DFT results

crystal, space group, system, observed, functional, remark, result
trigonal Te, P3121, +1.5% biaxial strain in the (11-20) plane, -, PBEsol+D3(BJ), -, "energy relative to the unstrained cell 4.066 meV/atom; mean in-plane stress, positive in tension 1.549 GPa"
perovskite BaZrS₃, "Pnma, #62", ε_biax = -1.5% in the (010) plane, -, DFT (PBE), -, volume 24.8 Å³ per atom
PbHgS₂, "P3m1, #156", -, -, HSE06@PBE, -, calculated smallest direct gap 1.614 eV
WTiMo2Te8, Pmm2, "+1.5% uniaxial strain along [100], other dimensions held", -, optB88-vdW, -, density of states within about 0.4 eV of the Fermi level 0.421 states/eV per atom
SnO₂, "P6₂22, #180", -, "SnO2 (rutile, P42/mnm): band gap = 3.8 eV (powder, UV-vis-NIR diffuse reflectance)", LAK, -, calculated band gap 2.56 eV
W₅Mo₃, "P2, #3", under +2.25% shear between [001] and [010], -, r2SCAN meta-GGA, -, density of states within about 0.2 eV of the Fermi level 0.450 states/eV per atom; energy relative to the unstrained cell 3.564 meV/atom; shear stress 3.215 GPa
InGa₃Al₂P₆, "P4̄m2, #115", ε_biax = -1% in the (110) plane, -, DFT (PBEsol), without LO-TO splitting, highest zone-center phonon 459 cm⁻¹
TaNb2N3, I4/mmm, -, -, DFT (PBE), -, density of states within about 0.2 eV of the Fermi level 0.436 states/eV per atom
MoReS₂Se₂, "Cm, #8", ε_biax = -0.8% in the (100) plane, -, PBE+D3(BJ), -, "density of states within about 0.2 eV of the Fermi level 0.405 states/eV per atom; energy relative to the unstrained cell 1.402 meV/atom; mean in-plane stress, positive in tension -1.503 GPa"
Cd₄STe₃, "Pmm2, #25", -, -, r2SCAN meta-GGA, without LO-TO splitting, highest zone-center phonon 253 cm⁻¹
HfSnO₄, "I4₁/a, #88", -, -, r2SCAN meta-GGA, -, formation energy -2.82 eV per atom
SiC, "P6₃mc, #186", -, "SiC (phase not stated): formation enthalpy = -65.3 kJ/mol (298 K, marked uncertain)", MACE-MPA-0 (machine-learned potential), -, formation energy -0.28 eV per atom